Computed values

| formula | space group | case | method | remark | ω_max(Γ) [cm⁻¹] | experiment |
|---|---|---|---|---|---|---|
| wurtzite ZnS | - | +3% equibiaxial strain in (11-20), other strain components zero | CHGNet 0.3.0 (machine-learned potential) | without LO-TO splitting | 266 | unstrained ZnS (F-43m): highest zone-centre phonon 277 cm⁻¹ (Raman scattering at room temperature) |
| ordered AlTe0.5Se0.5 | P-6m2 | - | r2SCAN+D3(BJ) | without LO-TO splitting | 456 | - |
| C6H22Br4N2Sn | P-1 | - | rVV10 | without LO-TO splitting | 3092 | - |
| Mg2PtO4 | Cmmm | - | MACE-MPA-0 (machine-learned potential) | without LO-TO splitting | 558 | - |